Computed values

crystal  symmetry  system  method  result
tetragonal Ru2GaAlGe  I4mm  -  DFT-r2SCAN  volume 13.8 Å^3/atom
monoclinic BSe  C2/m  (20-1) surface  r²SCAN+rVV10  semi-local DFT ionization potential (IP) 5.09 eV; semi-local DFT electron affinity (EA) 2.84 eV
LaAlI6  P-1  -  an estimate of Ce³⁺'s light (r²SCAN+U ΔSCF and a learned potential's force constants, scaled to measurement)  estimated Eem (Ce³⁺, 5d→4f) 3.07 eV
monoclinic RbGaPo2  C2/c  -  DFT-r2SCAN  enthalpy of formation -0.67 eV atom⁻¹
monoclinic La3O3(O2)2  P21/m  -  DFT-HSE06  theoretical minimum direct band gap 0.56 eV
Ac16Ga8AsN23  P2  -  r²SCAN+rVV10  crystallographic density Dx 9.11 g/cm3; energy above the convex hull of competing phases 55 meV atom⁻¹; E_coh per atom 5.33 eV atom⁻¹
trigonal Na2GeMoO6  P-31c  -  DFT-r2SCAN  volume 11.9 Å^3/atom
tetragonal La2O  P4/mmm  (110) surface  DFT-r2SCAN  electron work function 2.43 eV
rhombohedral RbAsF6  R-3m  -  DFT-r2SCAN  volume 15.8 Å^3/atom
tetragonal NiSnGe2As4  I-42m  -  HSE06+D3  magnetic moment 0.00 μB/atom
Hg6Si2O7  C2/m  (021) surface  DFT-r2SCAN  surface energy 0.44 J m-2
monoclinic Fe2NiAl3  P2/m  neutral Fe vacancy defect  DFT-r2SCAN  change in net spin moment caused by a single vacancy 0.82 μ_B
Ba2Sr2NiFeMo2O12  R-3m  -  DFT-r2SCAN  shear elastic modulus 81 GPa; Young's modulus E 207 GPa
rhombohedral InRe3N6  R32  -  DFT-r2SCAN  volume 11.9 Å^3/atom
monoclinic Li2In2TeSe3  Pm  -  HSE06 with spin-orbit coupling  difference between the direct and fundamental band gaps (HSE06+SOC) 0.13 eV; HSE06 energy gap without minus with spin-orbit interaction 0.15 eV
orthorhombic Hf3NiSb7  Pnma  -  DFT-r2SCAN  crystallographic density Dx 9.69 g/cm3; energy above the convex hull of competing phases 29 meV atom⁻¹; E_coh per atom 4.20 eV atom⁻¹; density of states at the Fermi energy 0.27 per eV per atom